Computed values

PBEsol+D3 gives Zn2In2O5 (space group P63/mmc) (remark: doubtful) a directionally averaged hole effective mass (harmonic mean) of 3.810 m0. DFT-PBE predicts that tetragonal ordered Hf0.25Zr0.75O2 (space group I-42m) (ε_[001] = +1.5%, uniaxial) (remark: doubtful) has a directionally averaged hole effective mass (harmonic mean) of 1.314 m0. DFT-PBEsol predicts that trigonal MgZn2S2Se (space group P3m1) has a directionally averaged hole effective mass (harmonic mean) of 0.335 m0. DFT (LDA) predicts that rhombohedral ordered Cd0.4Zn0.6Se0.2Te0.8 (space group R3m) (-2.4% strain along [1-100], no Poisson relaxation) has a directionally averaged hole effective mass (harmonic mean) of 0.212 m0. rev-vdW-DF2 gives GeSi3O8 (space group Cmmm) a directionally averaged hole effective mass (harmonic mean) of 1.320 m0. AM05 gives high tridymite (silicon(IV) oxide) ((0001) in-plane biaxial strain of +1.2%) (remark: doubtful) a directionally averaged hole effective mass (harmonic mean) of 1.458 m0. DFT-PBE gives orthorhombic ordered Ge0.2Si0.8 (space group Imma) a directionally averaged hole effective mass (harmonic mean) of 0.193 m0. TASK predicts that GeSc2Se2Te2 (space group I-4m2) (-3.6% biaxial strain in the (001) plane, other dimensions held) has a directionally averaged hole effective mass (harmonic mean) of 0.137 m0. DFT-PBEsol gives BaZrO2Cl2 (space group P4mm) (remark: doubtful) a directionally averaged hole effective mass (harmonic mean) of 1.483 m0. GLLB-SC predicts that trigonal CaZn2P2 (space group P-3m1) ((11-20) in-plane biaxial strain of -1.5%) has a directionally averaged hole effective mass (harmonic mean) of 0.261 m0. GLLB-SC gives Zn4SSe2Te (space group Ama2) a directionally averaged hole effective mass (harmonic mean) of 0.277 m0. DFT-PBEsol predicts that orthorhombic HfZr2SnO8 (space group Amm2) (+2.25% [001]/[100] shear strain) has a directionally averaged hole effective mass (harmonic mean) of 1.579 m0, a ΔE vs. the undeformed cell of -0.262 meV per atom and a shear stress τ of -0.066 GPa. GLLB-SC gives Be2MgZn2O5 (space group Cm) (+3% biaxial strain in the (001) plane) (remark: doubtful) a directionally averaged hole effective mass (harmonic mean) of 2.079 m0. DFT-PBEsol gives rock-salt strontium monoselenide (space group Fm-3m) (+2.4% strain along [001], no Poisson relaxation) a directionally averaged hole effective mass (harmonic mean) of 0.408 m0, a ΔE vs. the undeformed cell of 4.993 meV per atom and a uniaxial tensile stress (negative in compression) of 2.196 GPa. DFT (LDA) gives Ca2ScVO6 (space group I4/m) (+2% biaxial strain in the (001) plane) a directionally averaged hole effective mass (harmonic mean) of 2.250 m0, a ΔE vs. the undeformed cell of 8.167 meV per atom and an average of the two in-plane principal stresses (tension taken as positive) of 5.824 GPa. DFT (LDA) predicts that β-mercury(I) molybdate (space group P2_1/c) (+2.4% strain along [001], no Poisson relaxation) has a directionally averaged hole effective mass (harmonic mean) of 0.745 m0. DFT-PBEsol gives rhombohedral Mg2HfSiO6 (space group R3) (remark: doubtful) a directionally averaged hole effective mass (harmonic mean) of 2.749 m0. DFT-PBEsol gives monoclinic SnSi5C6 (space group Cm) a directionally averaged hole effective mass (harmonic mean) of 0.517 m0. DFT-PBEsol predicts that monoclinic ordered Si0.5Ge0.5 (space group P2_1/m) ((001) in-plane biaxial strain of +1%) has a directionally averaged hole effective mass (harmonic mean) of 0.140 m0, a ΔE vs. the undeformed cell of 2.425 meV per atom and an average of the two in-plane principal stresses (tension taken as positive) of 1.802 GPa. DFT-PBE predicts that orthorhombic YInGaN3 (space group Imm2) (remark: doubtful) has a directionally averaged hole effective mass (harmonic mean) of 0.493 m0. TPSS predicts that SnPbSSe (space group Pm) (-2.25% uniaxial strain along [010]) (remark: doubtful: the k-points may have missed a band edge, or a crossing of bands) has a directionally averaged hole effective mass (harmonic mean) of 0.501 m0. DFT-r2SCAN predicts that CdZnTe2 (space group P3m1) has a directionally averaged hole effective mass (harmonic mean) of 0.268 m0. RPBE predicts that trigonal carborundum (SiC) (space group P3m1) has a directionally averaged hole effective mass (harmonic mean) of 0.556 m0. When SiC (6H, P63mc) is measured, the hole mass is 1 m_e (p-type, Hall measurements). DFT-PBE gives orthorhombic titanium orthosilicate (TiSiO4) (space group Cmmm) a directionally averaged hole effective mass (harmonic mean) of 1.884 m0, a G_Hill of 144.5 GPa, a VRH-averaged elastic modulus E of 359.9 GPa, a Voigt-Reuss-Hill Poisson ratio ν_VRH of 0.245 and an aggregate compressional wave velocity V_P of 10.17 km/s. PBE+D3(BJ) predicts that hexagonal AlBNAs (space group P-6m2) (remark: doubtful) has a directionally averaged hole effective mass (harmonic mean) of 0.224 m0. DFT-PBEsol predicts that monoclinic iodic anhydride (I2O5) (space group P2_1/c) (+3% (010) biaxial strain, out-of-plane dimension fixed) has a directionally averaged hole effective mass (harmonic mean) of 2.729 m0, a ΔE vs. the undeformed cell of 4.862 meV per atom and an average of the two in-plane principal stresses (tension taken as positive) of 1.555 GPa. DFT-PBE gives wurtzite indium monophosphide (space group P6_3mc) (ε_[0001] = +1.5%, uniaxial) a directionally averaged hole effective mass (harmonic mean) of 0.107 m0, a ΔE vs. the undeformed cell of 1.826 meV per atom and a uniaxial tensile stress (negative in compression) of 1.571 GPa. Experimentally, InP (P63mc) has a hole mass of 0.81 m_e (nanostructure, along c, magneto-photoluminescence up to 29 T). DFT-PBEsol predicts that orthorhombic Ba2ScTaO6 (space group Pmm2) (remark: doubtful) has a directionally averaged hole effective mass (harmonic mean) of 1.635 m0. DFT-PBEsol gives tetragonal ordered CsPbCl1.5Br1.5 (space group P-4m2) a directionally averaged hole effective mass (harmonic mean) of 0.155 m0 and an energy relative to the Pmmm ordering of 6.535 meV per atom. DFT-PBEsol predicts that tetragonal SiWO5 (space group I4mm) (remark: doubtful) has a directionally averaged hole effective mass (harmonic mean) of 1.352 m0. DFT-PBEsol predicts that HfZrO4 (space group Pmmn) (-1% biaxial strain in the (001) plane) (remark: doubtful) has a directionally averaged hole effective mass (harmonic mean) of 1.189 m0. DFT (LDA) predicts that MgGeO3 (space group P4mm) (at 1 GPa) (remark: doubtful) has a directionally averaged hole effective mass (harmonic mean) of 1.129 m0.